Compound; Space group; System; Method; Remark; Result; expt.
Sn4TeS7; P3m1; +1.5% biaxial strain in the (0001) plane; r2SCAN+D3(BJ); -; "unit cell dimension a 7.541 Å; cell length c 6.063 Å; volumetric mass density 4.598 g/cm^3; mean nearest-neighbor separation 2.615 Å; d_min(Te–first shell) 2.864 Å; distance from Te to its farthest first-shell neighbor 2.864 Å"; -
Zr3PdNiCuAl3; P-6; -0.75% biaxial strain in the (11-20) plane; HSEsol+SOC; -; calculated bandgap 0.00 eV; -
ZnPd2Co; P4mm; -; MVS; -; net magnetic moment μ 0.49 μB/atom; -
WV2Ti; Immm; -; DFT (PBEsol); -; lowest zone-center optical phonon frequency (negative if imaginary) 156.8 cm-1; -
CoAuS2; R-3m; -; MACE-MPA-0 (machine-learned potential); -; "C44 21.32 GPa; Poisson's ratio (Hill) 0.352; polycrystalline longitudinal elastic wave velocity vl 4.131 km/s; vt (polycrystal) 1.976 km/s; elastic Debye temperature θD 256.4 K"; -
La3Si2; P4/mbm; on the lattice of Pu3Si2; PET-OMat-S (machine-learned potential); -; lowest zone-center optical phonon frequency (negative if imaginary) -74.89 cm-1; -
CAuClSe; Cmcm; biaxial ε∥ = -1%, (010) plane; rVV10; -; "hole eff. mass (directional harmonic avg.) 1.061 m₀; energy difference ΔE with respect to the unstrained lattice 0.332 meV/atom; avg. in-plane stress (+ = tension) -0.208 GPa"; -
KAsSeTe; R3m; -; DFT (r2SCAN); -; volume per atom 29.2 A^3/atom; -
Cu2CdSnSeS3; P1; -; DFT (LDA); doubtful: the gap is so narrow that the bands may be crossed or inverted; calculated bandgap 0.04 eV; -
AlFe2B2 MAB phase; -; uniaxial [100] strain of +3.6%; PBEsol+DMFT; -; calculated bandgap 0.00 eV; unstrained AlFe2B2 (Cmmm): band gap = 0 eV (metallic, no gap)
CuNi4Pt3; I4/mmm; at 10 gigapascals; rVV10; doubtful; volume per atom 12.7 A^3/atom; -
Cr3Si; Pm-3n; +3% biaxial strain in the (001) plane, other dimensions held; AM05; -; "DOS near EF (about ±0.2 eV) 0.736 states/eV per atom; energy difference ΔE with respect to the unstrained lattice 37.23 meV/atom; avg. in-plane stress (+ = tension) 17.05 GPa"; -
RhLiRb2F6; Fm-3m; -; PET-MAD-S 1.6 (machine-learned potential); -; formation enthalpy -2.68 eV/atom; -
MoTaN2; Pmm2; -; PET-MAD-S 1.6 (machine-learned potential); -; formation enthalpy -0.89 eV/atom; -
Ni2CaGeSi; P4/nmm; in the unit cell of CaPt2GeSi; DFT (r2SCAN); -; "mean nearest-neighbor separation 2.607 Å; average first-shell bond length around the Ni site 2.462 Å"; -
TaRh; P21/m; -; BEEF-vdW; without LO-TO splitting; ω_max(Γ) 203 cm-1; -
HfMn2AsP; I4mm; -; DFT (r2SCAN); -; "volumetric mass density 9.514 g/cm^3; mean nearest-neighbor separation 2.342 Å"; -
HgP2; P63/mmc; biaxial ε∥ = +3%, (0001) plane; rev-vdW-DF2; -; volume per atom 23.1 A^3/atom; -
P3-VNaS2; -; uniaxially strained by +2% along [11-20], zero transverse strain; DFT (r2SCAN); "not the ground state; doubtful: the cells may be in different spin or electronic states, so their differences needn't come from the stated change"; "DOS near EF (about ±0.2 eV) 0.646 states/eV per atom; ⟨vF⟩ 0.998 10⁵ m/s; maximum atom-resolved spin moment 1.895 Bohr magnetons"; -
HfCl4; P2/c; +2% biaxial strain in the (001) plane; PET-MAD-S 1.6+D3(BJ) (machine-learned potential); -; volume per atom 28.1 A^3/atom; unstrained HfCl4 (P2/c): volume = 27.35 Å³/atom (diffraction)
Hf2WSe3Te3; Cm; at 4 gigapascals; rev-vdW-DF2; -; volume per atom 24.0 A^3/atom; -
ZnPtSr2; P21/m; -; DFT (LDA); doubtful: it includes the strain energy of another functional's geometry; formation enthalpy -0.53 eV/atom; -
Zn4BeS3Se2; I-4m2; -; DFT (PBEsol); without LO-TO splitting; ω_max(Γ) 534 cm-1; -
krypton; P63/mmc; at 4 gigapascals; r2SCAN+D3(BJ); -; volume per atom 32.1 A^3/atom; -